DFT results

Cu2Ga2Te3Se (space group C2)
functional: HSE06+D3
volume: 24.9 Å³ per atom

CdGa2GeN4 (space group I-42m)
functional: r2SCAN
volume: 12.2 Å³ per atom

barium tin sulfide (BaSnS2) (space group P2_1/c)
functional: HSE06
volume: 29.6 Å³ per atom
measured: volume = 28.57 Å³/atom (diffraction)

LiYS2 (space group R-3m)
functional: r2SCAN
volume: 20.4 Å³ per atom

yttrium aluminum silicide (YAl2Si2) (space group P-3m1)
functional: r2SCAN
volume: 20.0 Å³ per atom
measured: volume = 20.06 Å³/atom (diffraction)

Sr2Cu2CoO2Se2 (space group I4/mmm)
functional: r2SCAN
volume: 16.6 Å³ per atom
measured: volume = 16.72 Å³/atom (298 K, diffraction)

Th3Pd2Si4 (space group C2/m)
functional: r2SCAN
volume: 21.1 Å³ per atom

silver magnesium indium selenide (AgMg2InSe4) (space group Pmn2_1)
functional: r²SCAN+rVV10
volume: 26.8 Å³ per atom